Calculated properties

| formula | space group | theory | result | observed |
|---|---|---|---|---|
| Ru4Ge3Pb | R3 | PET-OMat-S (machine-learned potential) | arithmetic mean of the Voigt and Reuss shear moduli 56.02 GPa; polycrystalline Young's modulus (Hill) 149.6 GPa; elastic constant C11 234.1 GPa; elastic constant C12 113.7 GPa; elastic constant C13 110.0 GPa; elastic constant C33 224.8 GPa | - |
| lanthanum scandium germanide (LaScGe) | I4/mmm | PET-OMAD-S (machine-learned potential) | formation enthalpy -0.71 eV/atom | - |
| zirconium oxide (ZrO2) | P4_2/nmc | DFT-PBE | V/N 11.5 A^3/atom | volume 11.13 Å³/atom (diffraction) |
| CoAgCu4 | Pm | SevenNet-l3i5 (machine-learned potential) | softest optical mode frequency at q = 0 (negative if unstable) 53.26 cm^-1 | - |